{"compound": "LiCuSc2Se4", "space_group": "#121", "method": "GGA-PBEsol", "mean atomic volume [Å^3/atom]": 24.5}
{"compound": "Cd3Be2SeTe4", "space_group": "#119", "method": "PBEsol+U", "electron band mass [m_0]": 0.09}
{"compound": "ordered GaAs0.25Sb0.75", "space_group": "#25", "method": "r²SCAN", "remark": "without LO-TO splitting", "highest-frequency Γ mode without LO–TO splitting [cm^-1]": 245}
{"compound": "lanthanum orthoantimonate", "space_group": "#65", "method": "LDA", "lowest zone-center optical phonon frequency (negative if imaginary) [cm^-1]": 69.75}
{"compound": "scheelite-type zirconium orthogermanate", "system": "+4.5% (001) biaxial strain, out-of-plane dimension fixed", "method": "GGA-PBEsol", "remark": "without LO-TO splitting", "highest-frequency Γ mode without LO–TO splitting [cm^-1]": 671, "measured": "unstrained ZrGeO4 (I41/a): highest zone-centre phonon 802 cm⁻¹ (powder, Raman spectroscopy)"}
{"compound": "sodium aluminum dioxide", "space_group": "#122", "system": "constrained to the NaGaO2 lattice", "method": "r²SCAN", "static dielectric constant ε0": 8.7}
{"compound": "1T-hafnium(IV) sulfide", "space_group": "#164", "method": "PET-MAD-S 1.6+D3(BJ) (machine-learned potential)", "average κL at 300 K [W m⁻¹ K⁻¹]": 11.46, "κph(300 K) perpendicular to the c axis [W m⁻¹ K⁻¹]": 16.32, "κph ∥ c at 300 K [W m⁻¹ K⁻¹]": 1.723, "Tr(κL)/3 at 300 K with zero isotopic mass variance [W m⁻¹ K⁻¹]": 11.55}
{"compound": "MoSbBi", "space_group": "#139", "system": "external pressure of 4 GPa", "method": "r2SCAN+D3(BJ)", "remark": "doubtful", "DOS near EF (about ±0.2 eV) [states/eV per atom]": 0.529}
{"compound": "Ga7NP3Bi3", "space_group": "R3m", "method": "r²SCAN", "mean atomic volume [Å^3/atom]": 23.6}
{"compound": "SrZnSb", "space_group": "#194", "method": "GGA-PBEsol", "remark": "without LO-TO splitting", "highest-frequency Γ mode without LO–TO splitting [cm^-1]": 213}
{"compound": "CaMgAu2Sn", "space_group": "I-4m2", "method": "HISS", "remark": "without LO-TO splitting", "highest-frequency Γ mode without LO–TO splitting [cm^-1]": 237}
{"compound": "Ti2CAs", "space_group": "#194", "method": "r²SCAN", "E_f [eV atom⁻¹]": -1.05}